At the PBEsol level, Li2YbErF8 (#82) (remark: 4f moments left out) shows a magnetic moment of 0.25 μB per atom.
At the rev-vdW-DF2 level, BiSbSe4 (#2) shows a volume of 28.7 Å³ per atom.
According to PBEsol, MnTeS2 (#166) (+1% equibiaxial strain in (0001)) has a magnetic moment of 0.51 μB per atom.
According to r²SCAN, Pb3SnHgS5 (R3m) has a hole mass (harmonic mean over directions) of 0.394 m_e.
According to BEEF-vdW, HfTi4MoSi4 (#83) has a density of states within about 0.2 eV of the Fermi level of 0.483 states/eV per atom.
At the TM level, CrTaN2 (#8) shows a volume of 9.8 Å³ per atom.
According to MACE-MPA-0 (machine-learned potential), MnNi8Pt2Pd (#38) has a lowest optical phonon at the zone centre (negative if imaginary) of 78.90 cm⁻¹.
According to r²SCAN, Ag3In (#139) has a density of states within about 0.2 eV of the Fermi level of 0.279 states/eV per atom and a mean Fermi velocity of 13.41 10⁵ m/s.
At the rev-vdW-DF2 level, InB3N2P2 (#25) (+3% (010) biaxial strain, out-of-plane dimension fixed) shows a median energy of the optical transitions of 1.885 eV, an energy relative to the unstrained cell of 40.03 meV/atom and a mean in-plane stress, positive in tension of 14.19 GPa.
At the r²SCAN level, YbPt (Pm-3m) (-1.2% biaxial strain in the (111) plane) shows an energy relative to the unstrained cell of 2.786 meV/atom and a mean in-plane stress, positive in tension of -1.945 GPa.
According to r²SCAN, rorisite (CaFCl) (P4/nmm) (-1.2% biaxial strain in the (001) plane) has a theoretical smallest direct gap of 6.252 eV.
According to PET-OMAD-S (machine-learned potential), L12 Pt3Sn (Pm-3m) (+2% uniaxial strain along [111]) has a volume of 16.2 Å³ per atom. In experiments on unstrained Pt3Sn (Pm-3m), the volume is 16.00 Å³/atom (diffraction).